{"formula": "1T-platinum diselenide", "case": "(0001) biaxial strain, ε = +0.75%", "xc": "r²SCAN", "D(E) averaged from about 0.2 eV below to about 0.2 eV above E_F [states/eV per atom]": 0.194, "average electron speed at the Fermi level [10⁵ m/s]": 3.641}
{"formula": "calcium iron antimonide (CaFe4Sb12)", "sg": "Im-3, no. 204", "case": "ferromagnetic configuration", "xc": "PBEsol", "lattice parameter a [Å]": 9.064, "density [g cm⁻³]": 7.691, "average nearest-neighbor distance ⟨d_NN⟩ [Å]": 2.569, "experiment": "CaFe4Sb12 (Im-3): a = 9.14 Å (powder, 3 K, diffraction)"}
{"formula": "GaNbO4 (gallium niobate)", "sg": "Cmmm, no. 65", "xc": "HSE06", "density [g cm⁻³]": 5.788, "average nearest-neighbor distance ⟨d_NN⟩ [Å]": 1.969, "lattice parameter a [Å]": 6.456, "length of lattice vector b [Å]": 6.681, "lattice parameter c [Å]": 3.015, "average Nb-site bond length (6 nearest neighbors) [Å]": 1.974}
{"formula": "Ag3In", "sg": "I4/mmm", "case": "+1.6% uniaxial strain along [001]", "xc": "r²SCAN", "D(E) averaged from about 0.2 eV below to about 0.2 eV above E_F [states/eV per atom]": 0.289, "average electron speed at the Fermi level [10⁵ m/s]": 12.84, "E_strain [meV/atom]": 0.591, "applied uniaxial stress (σ > 0 for tension) [GPa]": 0.478}
{"formula": "Zr2I5F", "sg": "Amm2", "xc": "r2SCAN+D3(BJ)", "ΔH_f [eV per atom]": -1.72}
{"formula": "intermetallic Hf2Cr3Fe", "sg": "R-3m, no. 166", "xc": "PBEsol+DMFT", "maximum dynamically screened moment of a d shell in the paramagnetic state [Bohr magnetons]": 0.498, "largest instantaneous d-shell magnetic moment [Bohr magnetons]": 2.046, "quasiparticle mass renormalisation": 1.413}
{"formula": "intermetallic Ir3Al", "sg": "I4/mcm, no. 140", "xc": "MS-PBEl", "spectral reflectance at 589 nm [%]": 56.84, "index of refraction n for 589 nm light": 3.955, "k at 589 nm": 3.479, "index of refraction n for 193 nm light": 1.697, "k at 193 nm": 1.939}
{"formula": "titanium molybdenum tantalum oxide (TiMoTaO6)", "sg": "P-31c, no. 163", "case": "-1.5% axial strain in the [11-20] direction", "xc": "PBEsol", "average volume per atom [Å³ per atom]": 11.0}
{"formula": "Zr8V", "sg": "I4/mmm", "xc": "MACE-MPA-0 (machine-learned potential)", "remark": "not the ground state", "average volume per atom [Å³ per atom]": 22.3}
{"formula": "Pb3SSe2", "sg": "P-3m1, no. 164", "case": "(0001) biaxial strain, ε = +0.75%", "xc": "PBEsol", "average volume per atom [Å³ per atom]": 27.5}
{"formula": "Ni2Pd8Ga", "sg": "C2/m", "case": "spins ferromagnetic", "xc": "OFR2", "D(E) averaged from about 0.4 eV below to about 0.4 eV above E_F [states/eV per atom]": 1.121, "spin polarization around the Fermi energy [%]": -37.12, "maximum spin magnetic moment on a single atom [Bohr magnetons]": 0.876}
{"formula": "In2S2Te", "sg": "Immm", "case": "on the lattice of Sc2S2Te", "xc": "TM", "D(E) averaged from about 0.2 eV below to about 0.2 eV above E_F [states/eV per atom]": 0.172}
{"formula": "α-Bi2O5Se", "xc": "HSE06+D3(BJ)", "average volume per atom [Å³ per atom]": 15.5, "experiment": "volume = 15.91 Å³/atom (293 K, diffraction)"}
{"formula": "Zn2GeO4 (zinc germanate)", "sg": "R-3, no. 148", "case": "-3% strain along [0001], no Poisson relaxation", "xc": "PBEsol", "E_strain [meV/atom]": 8.245, "applied uniaxial stress (σ > 0 for tension) [GPa]": -6.675}
{"formula": "Al5P4Sb", "sg": "R3m", "case": "+0.75% uniaxial strain along [0001]", "xc": "PET-OMat-S (machine-learned potential)", "average volume per atom [Å³ per atom]": 22.6}
{"formula": "titanium niobium nitride (Ti3Nb4N7)", "sg": "R-3m, no. 166", "case": "pressure: 6 GPa", "xc": "optB88-vdW", "D(E) averaged from about 0.4 eV below to about 0.4 eV above E_F [states/eV per atom]": 0.449}
{"formula": "sodium indium chloride (Na3InCl6)", "sg": "R-3, no. 148", "xc": "r²SCAN", "elastic modulus C33 [GPa]": 42.78, "elastic modulus C44 [GPa]": 13.86, "Poisson's ratio from the Hill-averaged bulk and shear moduli": 0.303, "longitudinal sound velocity v_l (polycrystalline) [km s⁻¹]": 3.911, "transverse sound velocity v_t of the polycrystalline aggregate [km s⁻¹]": 2.080, "elastic Debye temperature θ_D [K]": 236.1}
{"formula": "intermetallic MgAg5", "sg": "P-62m, no. 189", "xc": "r²SCAN", "lattice parameter a [Å]": 5.042, "lattice parameter c [Å]": 4.743, "density [g cm⁻³]": 8.964, "average nearest-neighbor distance ⟨d_NN⟩ [Å]": 2.907}
{"formula": "iron silicide (Fe3Si2)", "sg": "R-3m, no. 166", "case": "(0001) biaxial strain, ε = -1.5%", "xc": "r²SCAN", "remark": "doubtful", "average volume per atom [Å³ per atom]": 12.5}
{"formula": "nickel gallium phosphide (Ni5GaP)", "sg": "P4/mmm, no. 123", "case": "(100) biaxial strain, ε = +2%", "xc": "HSE06", "average volume per atom [Å³ per atom]": 11.4}
{"formula": "Li3NbO4", "sg": "I-42m", "xc": "r²SCAN", "remark": "doubtful", "electron band mass [m0]": 2.72}
{"formula": "hafnium niobium vanadium nitride (HfNbV2N4)", "sg": "P4/mmm, no. 123", "xc": "PET-OMat-S (machine-learned potential)", "remark": "without LO-TO splitting", "ω_max(Γ) [cm^-1]": 620}
{"formula": "barium strontium gold oxide (Ba3SrAu2O)", "sg": "Cmmm, no. 65", "xc": "r²SCAN", "D(E) averaged from about 0.4 eV below to about 0.4 eV above E_F [states/eV per atom]": 0.688}
{"formula": "intermetallic WCo2Al", "sg": "Fm-3m, no. 225", "case": "using the TaCo2Al cell parameters", "xc": "r²SCAN", "calculated band gap [eV]": 0.00}